{"compound": "C15 ZrZn₂", "system": "Cd dopant on a Zn site, substitution level 1/16", "method": "r2SCAN+rVV10", "substitution energy [eV]": 0.6}
{"compound": "(0001)-oriented ilmenite CdSnO₃ surface", "space_group": "#148", "system": "5.0 Å thick film", "method": "PBEsol", "mean distance to the nearest neighbour [Å]": 2.084, "distance between the film's outermost nuclei [Å]": 3.158, "shortest distance between two atoms [Å]": 2.077}
{"compound": "calcium silicide (CaSi₂)", "system": "(11-20)-oriented film, with a thickness of about 12 Å", "method": "PBEsol+D3(BJ)", "work function [eV]": 4.0}
{"compound": "Ta6Ni16Si7", "space_group": "Fm-3m", "system": "Bi substituting for Si (site 1 of 2), 1 in 7", "method": "PBEsol", "remark": "doubtful", "substitution energy [eV]": 5.0}
{"compound": "cobalt nickel aluminum arsenide (CoNiAlAs)", "space_group": "#26", "method": "MACE-MPA-0 (machine-learned potential)", "bulk modulus [GPa]": 142}
{"compound": "CsYHgS3", "space_group": "Cmcm", "method": "r2SCAN", "mean electron effective mass [m_e]": 0.37}
{"compound": "(1 1 0)-oriented γ-CuI surface", "space_group": "#216", "system": "4.2 Å thick film", "method": "HSE06+D3(BJ)", "calculated smallest direct gap [eV]": 3.283, "lab value": "bulk CuI (sphalerite, F-43m): band gap = 2.95 eV (298 K, direct)"}
{"compound": "ScInN2", "space_group": "P4/mmm", "method": "PET-MAD-S 1.6 (machine-learned potential)", "volume [Å³/atom]": 12}
{"compound": "cadmium telluride (CdTe)", "method": "HSE06", "calculated widest gap near the Fermi level [eV]": 1.616, "calculated gap between filled and empty levels [eV]": 1.616, "lab value": "band gap = 1.43 eV (zincblende, 298 K)"}
{"compound": "Al₂AsN", "space_group": "#123", "method": "LDA", "remark": "doubtful", "density of states within about 0.4 eV of the Fermi level [states/eV per atom]": 0.156}
{"compound": "monoclinic In₂Ge₂O₇", "method": "SevenNet-l3i5 (machine-learned potential)", "volume [Å³/atom]": 13, "lab value": "volume = 12.73 Å³/atom (300 K, diffraction)"}
{"compound": "(0 0 1)-oriented beta-FeB surface", "system": "7.9 Å thick film", "method": "PBE", "calculated band gap [eV]": 0.0, "lab value": "bulk FeB (Pnma): band gap = 0 eV (a metal, no gap)"}
{"compound": "palladium nickel silicide (PdNi₃Si₄)", "space_group": "#11", "system": "(0 1 0) facet, 6.8 Å thick film", "method": "PBE", "work function [eV]": 4.6}
{"compound": "Tl₃AsSe₃", "space_group": "#160", "system": "neutral antisite Se on the As sublattice, calculated in a cell of 28 atoms", "method": "PBE0", "calculated gap between filled and empty levels [eV]": 1.103, "largest spin moment on one atom [μB]": 0.123}
{"compound": "magnesium zinc cadmium oxide (MgZn₂Cd₃O₆)", "space_group": "#156", "method": "AM05", "remark": "doubtful: the gap is so narrow that the bands may be inverted", "mean electron effective mass [m_e]": 0.08}
{"compound": "(1 1 1)-oriented cubic Ag₂O surface", "system": "10.7 Å thick film", "method": "MACE-MPA-0 (machine-learned potential)", "surface energy [J/m2]": 0.5}